At the DFT (PBE) level, HfZrN$_{2}$ (C2/m, #12) shows a shortest distance from N to its first shell of neighbours of 2.246 Å and a longest distance from N to its first shell of neighbours of 2.327 Å.

According to PBE+D3(BJ), Al4S2SeTe (P3m1) has an electron effective mass of 0.66 m_e.

At the DFT (LDA) level, beta-InGaO$_{3}$ (5 GPa) (remark: doubtful) shows a hole mass (harmonic mean over directions) of 1.929 m_e.

According to PET-OMat-S (machine-learned potential), Ac$_{3}$In (P6$_{3}$/mmc, #194) has a volume of 38.6 Å³/atom.

According to PBE+D3(BJ), InGaAlSb$_{3}$ (Imm2, #44) (remark: doubtful: it includes the strain energy of another functional's geometry) has a formation energy of -0.08 eV/atom.

According to PET-OMat-S (machine-learned potential), Fe$_{2}$Ni$_{3}$ (P-3m1, #164) (-4.5% (0001) biaxial strain) has an energy relative to the unstrained cell of 34.32 meV/atom and a mean in-plane stress, positive in tension of -17.98 GPa.

According to DFT (PBE), In$_{3}$Ag$_{5}$O$_{4}$ (C2/m, #12) has a density of states within about 0.4 eV of the Fermi level of 0.224 states/eV per atom.

According to PW91, AgCuAu (I4mm, #107) has a calculated band gap of 0.00 eV.

At the DFT (r2SCAN) level, Au$_{3}$In$_{2}$Bi (C2/m, #12) (remark: doubtful: it includes the strain energy of another functional's geometry) shows a formation energy of -0.02 eV/atom.

According to PET-OMat-S (machine-learned potential), ZnSiN$_{2}$ (P3m1, #156) has a bulk modulus of 162 GPa.

According to DFT (LDA), HfWSi$_{4}$ (F222, #22) has a density of 9.169 g/cm³, a mean distance to the nearest neighbour of 2.529 Å, a lattice constant a of 4.761 Å, a lattice constant b of 8.402 Å, a lattice constant c of 8.595 Å and a mean distance from the Hf site to its 14 nearest neighbours of 2.853 Å.

At the DFT (PBE) level, PtPb$_{4}$ (P4/nbm, #125) (-2.25% (100) biaxial strain) shows a density of states within about 0.2 eV of the Fermi level of 0.500 states/eV per atom, an energy relative to the unstrained cell of 5.900 meV/atom and a mean in-plane stress, positive in tension of -1.505 GPa.

At the DFT (LDA) level, NbW$_{2}$CN$_{2}$ (P-6m2, #187) shows a density of states within about 0.2 eV of the Fermi level of 0.286 states/eV per atom.

According to DFT (PBEsol), PdNiSi$_{2}$ (Pmn2$_{1}$, #31) has a lattice constant a of 3.397 Å, a lattice constant b of 5.362 Å, a lattice constant c of 5.821 Å, a density of 6.930 g/cm³, a mean distance to the nearest neighbour of 2.334 Å and a shortest distance from Ni to its first shell of neighbours of 2.335 Å.

According to hybrid DFT (HSE06), Sc$_{2}$O$_{2}$Se (I4/mmm, #139) has a calculated band gap of 2.05 eV.

At the GW (G₀W₀@PBE) level, KCl shows a calculated band gap of 8.05 eV. When it is measured, the band gap is 8.5 eV (NaCl type).

According to PET-OMat-S (machine-learned potential), SbAlPAs (R3m) (remark: without LO-TO splitting) has a highest zone-center phonon of 462 cm-1.

At the PBE+U level, CaCrNbO$_{5}$ (C2/c, #15) shows a formation energy of -2.82 eV/atom.

According to DFT (PBEsol), SnO$_{2}$ (P3$_{1}$21, #152) has a calculated band gap of 1.70 eV. As measured, SnO2 (P42/mnm) has a band gap of 3.6 eV (n-type).

At the DFT (r2SCAN) level, In$_{2}$GaAs$_{2}$Sb (P-3m1, #164) (-1.6% (0001) biaxial strain) (remark: doubtful) shows an energy relative to the unstrained cell of 4.332 meV/atom.

According to DFT (PBEsol), CsEuGa$_{4}$H$_{4}$ (P2/m, #10) has a density of states at the Fermi level of 0.397 states/eV per atom, a spin polarisation near the Fermi level of 59.86 % and a largest spin moment on one atom of 6.472 μB.

According to DFT (PBE), BaCaSb4 (Pm) (+1.6% biaxial strain in the (001) plane) has a longest distance from Ca to its first shell of neighbours of 3.669 Å and a strain normal to the (001) plane of -1.585 %.

According to DFT (r2SCAN), ZrTi3O8 (P-4m2) (-3.6% biaxial strain in the (110) plane, other dimensions held) (remark: doubtful) has a hole mass (harmonic mean over directions) of 2.036 m_e.

According to RPBE, cubic CsGeCl$_{3}$ has a bulk modulus of 22 GPa.

According to GFN1-xTB (tight binding), GaAlAs$_{2}$ (C222, #21) (+3% (010) biaxial strain) has an energy relative to the unstrained cell of 9.517 meV/atom and a mean in-plane stress, positive in tension of 2.122 GPa.

According to SevenNet-l3i5 (machine-learned potential), InAlP2 (Ima2) has an energy relative to the R3m order of -10.51 meV/atom.

At the DFT (PBEsol) level, NiAs-type TiSb shows a volume of 21.3 Å³/atom. Experimentally, it has a volume of 22.91 Å³/atom (diffraction).

According to DFT (PBEsol), fluorite-type SiO2 (Fm-3m) has a volume of 8.0 Å³/atom. Measurements on SiO2 (P3221) find a volume of 12.58 Å³/atom (298 K, diffraction).

According to r²SCAN+rVV10, WO$_{3}$ (P4/nmm, #129) (uniaxial strain ε = +2.25% along [001]) (remark: doubtful) has an electron effective mass of 0.26 m_e. When unstrained WO3 (P21/c) is measured, the electron mass is 0.9 m_e (298 K, approximate value).

At the HSE06@PBE level, a sheet of BiSb3Se4Te2 (+0.8% biaxial strain in its plane) shows an electron affinity of 4.68 eV.

At the DFT (PBEsol) level, anhydrite (CaSO$_{4}$) (Cmcm, #63) (-1.6% (001) biaxial strain) shows an electron effective mass of 0.53 m_e.

According to r²SCAN+D3(BJ), Al$_{2}$AsSb (P3m1, #156) has an electron effective mass of 0.14 m_e.